Benchmark for cubic perovskite CsCdCl3

Volume: calculated: PET-MAD-S 1.6 (machine-learned potential) 29.02 Å³/atom; GGA-PBE 30.19 Å³/atom; r²SCAN+rVV10 28.49 Å³/atom; SevenNet-0+D3(BJ) (machine-learned potential) 29.44 Å³/atom; B3PW91 29.85 Å³/atom; PET-OMAD-S (machine-learned potential) 28.22 Å³/atom; PBE+D3 29.82 Å³/atom; r²SCAN 29.1 Å³/atom; MS-PBEl 30.76 Å³/atom; SCAN 28.77 Å³/atom; PBEsol+D3 27.78 Å³/atom; GGA-PBEsol 28.26 Å³/atom; DFT-LDA 26.64 Å³/atom; HSE 29.56 Å³/atom | experiment: 28.12 Å³/atom (diffraction)
Lattice constant a: calculated: GGA-PBEsol 5.209 Å; HSE 5.287 Å; r²SCAN 5.26 Å; GGA-PBE 5.325 Å | experiment: 5.2 Å (diffraction)